DFT results

Within MS2, WSnS2Se2 in P-6m2 is found to have a density of electronic states g(E) within roughly 0.2 eV on either side of the Fermi level of 0.276 states/eV per atom. Within r²SCAN+rVV10, LaCo2Ga5 in Immm is found to have a volume of 16.6 A^3/atom. Ge4C in C2/m was studied in PBEsol, where its compression modulus equals 92 GPa. Within PBEsol, Y3IrNi2Al3 in P-62m is found to have an elastic stiffness c33 of 136.3 GPa, an elastic stiffness c44 of 51.83 GPa, a Poisson's ratio (Voigt–Reuss–Hill average) of 0.356, a longitudinal wave velocity of the polycrystalline aggregate of 4.775 km s⁻¹, a shear sound speed (polycrystalline) of 2.256 km s⁻¹ and an elastic-constant Debye temperature T_D of 287.6 K. Within r2SCAN, SnSe2 in I-42d (on the lattice of GeSe2) is found to have a computed min. direct gap of 1.585 eV. When unstrained SnSe2 (P-3m1) is measured, the smallest direct gap is 1.62 eV (optical measurement). Zn2OSe in I-42d was studied in PET-OMat-S (machine-learned potential), where its volume equals 17.1 A^3/atom. BeAl2TeSe3 in P1 was studied in HSE06 (remark: doubtful: it includes the strain energy of another functional's geometry), where its alloy formation enthalpy from the I-4 parent compounds BeAl2Te4 and BeAl2Se4 equals 16.51 meV atom⁻¹. Ga3Al2N4P in Cm (+2% biaxial strain in the (010) plane) was studied in mBJ, where its computed min. direct gap equals 1.020 eV. Within MACE-MPA-0 (machine-learned potential), ordered Ge0.3Si0.7 in R3m (-0.75% equibiaxial strain in (0001)) (remark: without LO-TO splitting) is found to have a highest Γ-point phonon frequency of 417 cm-1. Experimentally, Ge0.3Si0.7 (alloy, Fd-3m) has a highest zone-centre phonon of 499 cm⁻¹ (film, Raman). ordered CuGeS0.5Te1.5 in R3m was studied in N12 (remark: doubtful), where its density of electronic states g(E) within roughly 0.2 eV on either side of the Fermi level equals 0.511 states/eV per atom. Within PET-MAD-S 1.6 (machine-learned potential), MgSc3Ag2 in P4/mmm (in the MgSc3Pd2 lattice) is found to have a lowest Γ-point phonon frequency excluding acoustic modes (imaginary reported as negative) of 80.94 cm-1. HfSnS4 in P-3m1 ((0001) biaxial strain, ε_∥ = +1.5%, ε_⊥ = 0) was studied in vdW-DF-cx, where its energy relative to the unstrained structure equals 5.044 meV atom⁻¹ and its mean in-plane stress σ_∥ (positive = tensile) equals 2.354 GPa.